First-principles data

When cubic NaAg2 in Fd-3m (2.5 GPa) is calculated with DFT (PBEsol), the average volume per atom is 19.4 Å³/atom. When NaAg2 (Fd-3m) at ambient pressure is measured, the volume is 20.72 Å³/atom (diffraction).